Computed values

Zr16In8N7F [P-3m1], NSP calculation
functional: r²SCAN
calculated VBM–CBM gap: 0.00 eV

pyrochlore Er2Ti2O7
functional: HSE
remark: 4f levels left out
calculated VBM–CBM gap: 4.50 eV

YTiSbO6 [Pna21]
functional: HSE
calculated VBM–CBM gap: 4.43 eV

Zn2TaN3 [P31m]
functional: HSE
calculated VBM–CBM gap: 2.77 eV
experimental value: Zn2TaN3 (alloy, P63mc): band gap 2.4 eV (film, UV-Vis absorption)

Ca2Nb2O7 [Fd-3m]
functional: r2SCAN+rVV10
calculated VBM–CBM gap: 1.98 eV
experimental value: Ca2Nb2O7 (phase not stated): band gap 4.3 eV (powder)

WO2F2 [Pmc21]
functional: G0W0 with spin-orbit coupling
calculated VBM–CBM gap: 4.93 eV

ScFe6Sn6 [P6/mmm]
functional: r²SCAN
calculated VBM–CBM gap: 0.00 eV

Sr3Ga2O6 [I4/mmm]
functional: HSE06+D3
calculated VBM–CBM gap: 3.03 eV

BaCdSe2 [Pnma]
functional: DD-r2SCANH with spin-orbit coupling
calculated VBM–CBM gap: 2.50 eV

BaHf(BO3)2 [R-3c]
functional: DD-r2SCANH with spin-orbit coupling
calculated VBM–CBM gap: 8.38 eV

FeGa31Sb24As8 [Cm]
functional: r2SCAN+rVV10
calculated VBM–CBM gap: 0.40 eV

Ca3Ga2Ge4O14 [C2]
functional: r²SCAN
calculated VBM–CBM gap: 3.88 eV

Ba8MgSn7O16 [Cm]
functional: DD-r2SCANH with spin-orbit coupling
calculated VBM–CBM gap: 2.43 eV

TlNdTe2 [R-3m]
functional: HSE
remark: 4f levels left out
calculated VBM–CBM gap: 0.93 eV

AgTeO3 [P21/m]
functional: HSE
calculated VBM–CBM gap: 2.71 eV

HfZr15O32 [I-42m]
functional: HSE
calculated VBM–CBM gap: 5.73 eV

LiPd5Bi2 [Pmma]
functional: r²SCAN
calculated VBM–CBM gap: 0.00 eV

Ti10VBi5 [I422]
functional: r²SCAN
calculated VBM–CBM gap: 0.00 eV

thortveitite-type In2Si2O7
functional: DD-r2SCANH with spin-orbit coupling
calculated VBM–CBM gap: 6.44 eV

AlN [F-43m], start: r²SCAN
functional: GW (G0W0 from r2SCAN)
calculated VBM–CBM gap: 5.35 eV
experimental value: band gap 5.34 eV (zinc blende, indirect)

zincblende BAs
functional: an optimally tuned hybrid with spin-orbit coupling
calculated VBM–CBM gap: 1.87 eV
experimental value: band gap 1.82 eV (cubic (zinc blende), single crystal, 300 K, UV-visible absorption)

cristobalite-like BPO4
functional: HSE
calculated VBM–CBM gap: 9.52 eV

Pr2Zr2O7 pyrochlore
functional: HSE
remark: 4f levels left out
calculated VBM–CBM gap: 5.28 eV

α-LiSiON
functional: r²SCAN
calculated VBM–CBM gap: 6.16 eV

Ba4SrSn11O16 [Pm]
functional: r2SCANh
calculated VBM–CBM gap: 2.80 eV

MgAl2S4 [R-3m]
functional: rev-vdW-DF2
calculated VBM–CBM gap: 2.05 eV
experimental value: MgAl2S4 (Pnma): band gap 4.33 eV (single crystal, 13 K, optical absorption)

Ag3AsSe4 [Pmn21]
functional: HSE
calculated VBM–CBM gap: 0.91 eV

α-GaGeTe
functional: G0W0 with spin-orbit coupling
calculated VBM–CBM gap: 1.05 eV

Ga2MoO6 [Pbcn]
functional: G0W0 with spin-orbit coupling
calculated VBM–CBM gap: 3.25 eV

Ti7GeNb8Sb8O48 [P1]
functional: r2SCANh
calculated VBM–CBM gap: 3.32 eV

Sr2CaP4 [Fdd2]
functional: HSE
calculated VBM–CBM gap: 1.54 eV

Ag2BeSiS4 [I-4]
functional: HSE
calculated VBM–CBM gap: 3.39 eV